r2SCAN run on ordered Ga0.75Al0.25As0.5Sb0.5 (space group Pmm2), (100) biaxial strain, ε∥ = +1.6%, ε⊥ = 0 finished: calculated lowest direct band-gap energy E_dir = 0.282 eV
HISS+SOC run on Ag1 As1 Cs2 (space group Cmcm) finished: calculated lowest direct band-gap energy E_dir = 1.801 eV
LAK run on Cd5 Mg1 S6 (space group R3), using the MgCd5Se6 cell parameters finished: calculated lowest direct band-gap energy E_dir = 1.852 eV
LDA run on Hg3 Mg3 S4 Se2 (space group Cm) finished: calculated lowest direct band-gap energy E_dir = 0.690 eV
rMS-RPBEl run on As2 Ba1 Ge1 O8 (space group C2/m), (001)-plane biaxial strain: -1% finished: calculated lowest direct band-gap energy E_dir = 3.308 eV
GW (G₀W₀@r²SCAN) run on ordered In0.5Al0.25Ga0.25As0.5Sb0.5 (space group Pm), (001)-plane biaxial strain: -1.5% finished: calculated lowest direct band-gap energy E_dir = 0.555 eV
HSE06 run on B2 Cd1 Ge1 O6 (space group R-3), using the MgB2GeO6 cell parameters finished: calculated lowest direct band-gap energy E_dir = 6.805 eV
evGW0@r²SCAN run on wurtzite ZnSe (space group P63mc) finished: calculated lowest direct band-gap energy E_dir = 2.832 eV; vs expt.: band gap 2.79 eV (wurtzite, 300 K, direct)
HLE17 run on ordered Ga0.8Al0.2Sb (space group Imm2) finished: calculated lowest direct band-gap energy E_dir = 0.190 eV; vs expt.: Ga0.8Al0.2Sb (alloy, F-43m): band gap 0.94 eV (300 K, cast ingot, p-type 8.6e17 to 2.8e18 cm-3, optical)
HSE06 run on ordered InP0.5As0.5 (space group P3m1) finished: calculated lowest direct band-gap energy E_dir = 0.836 eV
rVV10 run on ordered BeSiP0.5As1.5 (space group C2) finished: calculated lowest direct band-gap energy E_dir = 1.067 eV
HSE06 run on AgAcPH (space group P4/nmm) finished: calculated lowest direct band-gap energy E_dir = 0.584 eV
HSEsol run on half-Heusler ScAuSn, at 4 GPa finished: calculated lowest direct band-gap energy E_dir = 1.826 eV
M05 run on ordered Ga0.5Al0.5N (space group P-4m2), at 10 GPa finished: calculated lowest direct band-gap energy E_dir = 5.437 eV
HSE06 run on Sr3Ti2ZrO9 (space group P-3m1) finished: calculated lowest direct band-gap energy E_dir = 3.956 eV
DD-RSH-CAM run on NiAs-type BaO finished: calculated lowest direct band-gap energy E_dir = 4.852 eV; vs expt.: BaO (NaCl type, Fm-3m): smallest direct gap 3.98 eV (single crystal, 2 K, direct gap at X point)
evGW@r²SCAN run on ordered In0.75Ga0.25P0.75As0.25 (space group Cm), (001) biaxial strain, ε∥ = +2.4%, ε⊥ = 0 finished: calculated lowest direct band-gap energy E_dir = 0.832 eV
GW (G₀W₀@HSE06) run on Ag1 Sc1 Sr1 Te3 (space group Cmcm) finished: calculated lowest direct band-gap energy E_dir = 1.733 eV
r2SCAN run on Al5 As1 In1 Sb5 (space group P3m1), at 6 GPa finished: calculated lowest direct band-gap energy E_dir = 1.177 eV
LAK run on Br2 Cs1 (space group C2/m), using the FrBr2 cell parameters finished: calculated lowest direct band-gap energy E_dir = 2.427 eV
WC run on α-B (space group R-3m), uniaxial strain ε = -1.5% along [11-20] finished: calculated lowest direct band-gap energy E_dir = 1.728 eV; vs expt.: B (amorphous): smallest direct gap 2.08 eV (298 K, onset of direct absorption, tentative assignment, 0.37 um film, optical absorption)
PBEsol run on rhombohedral perovskite LaGaO3, uniaxial strain ε = -3% along [0001] finished: calculated lowest direct band-gap energy E_dir = 3.792 eV; vs expt.: unstrained LaGaO3 (Pnma): band gap 4.4 eV
HISS run on Hf1 S2 Se2 Sn1 (space group P3m1) finished: calculated lowest direct band-gap energy E_dir = 2.236 eV
GW (G₀W₀@PBE) run on Al2 Ga1 Sb3 (space group C2221) finished: calculated lowest direct band-gap energy E_dir = 1.409 eV